Simulation summary

WC gives W$_{Zn}$ in pyrite-type zinc peroxide (1 out of 8) a computed max. energy gap near E$_{F}$ of 1.144 eV and a computed energy separation between the highest filled and lowest empty states of 1.144 eV. In experiments on ZnO2 (Pa-3), the band gap is 4.5 eV (nanostructure, optical measurement).

GGA-PBEsol predicts that Ni$_{Sc}$ in thortveitite-type scandium disilicate (1 out of 6) has a computed max. energy gap near E$_{F}$ of 2.372 eV and a computed energy separation between the highest filled and lowest empty states of 0.459 eV.

HISS gives Si$_{N}$ (site 1 of 4) in ordered In$_{0.25}$Al$_{0.75}$N in P2$_{1}$ (1 out of 16) (remark: doubtful) a computed max. energy gap near E$_{F}$ of 1.550 eV.

HSE gives neutral Cu$_{i}$ in BeHg$_{6}$Te$_{7}$ in R3 (supercell of 28 atoms) a computed max. energy gap near E$_{F}$ of 0.294 eV and a computed energy separation between the highest filled and lowest empty states of 0.000 eV.

HSE predicts that Ag$_{Ca}$ in monoclinic double perovskite Sr$_{2}$CaMoO$_{6}$ (1 out of 4) (remark: doubtful) has a computed max. energy gap near E$_{F}$ of 1.263 eV. In the lab, undoped Sr2CaMoO6 (P21/c) shows an optical gap of 2.7 eV (at room temperature, from the onset of optical absorption).

DD-r²SCANH gives Na$_{2}$SiTeO$_{6}$ in R3 a computed max. energy gap near E$_{F}$ of 7.367 eV and a computed energy separation between the highest filled and lowest empty states of 7.367 eV.

DD-r²SCANH gives Zn$_{Al}$ in Ca$_{2}$Al$_{2}$Se$_{5}$ in P$\bar{3}$m1 (1 out of 8) a computed max. energy gap near E$_{F}$ of 2.085 eV and a computed energy separation between the highest filled and lowest empty states of 0.000 eV.

r²SCAN gives Zn substituting for Al (site 1 of 3) in Ga3Al3P5Sb in P3m1 (1 in 9) a computed max. energy gap near E$_{F}$ of 0.327 eV and a computed energy separation between the highest filled and lowest empty states of 0.000 eV.

DD-r²SCANH+SOC predicts that Cd$_{Zn}$ in SrCaZnPAs in Cmc2$_{1}$ (1 out of 6) has a computed max. energy gap near E$_{F}$ of 1.645 eV and a computed energy separation between the highest filled and lowest empty states of 1.645 eV.

HSE gives Ga$_{Ge}$ in cobalt metagermanate (CoGeO$_{3}$) in C2/c (1 out of 8) a computed max. energy gap near E$_{F}$ of 1.154 eV, a computed energy separation between the highest filled and lowest empty states of 0.691 eV, a total spin magnetic moment of the cell of 25 Bohr magnetons and a maximum local spin moment of 3.099 Bohr magnetons.

r²SCAN+D3(BJ) gives neutral V$_{I}$ in ZrCl$_{2}$I$_{2}$ in P2/c (supercell of 30 atoms) a computed max. energy gap near E$_{F}$ of 1.156 eV and a computed energy separation between the highest filled and lowest empty states of 0.974 eV.

HSE gives a neutral P vacancy (next to 4 Ga) in Ga4AlP2As3 in P1 (30-atom cell) a computed max. energy gap near E$_{F}$ of 0.490 eV and a computed energy separation between the highest filled and lowest empty states of 0.000 eV.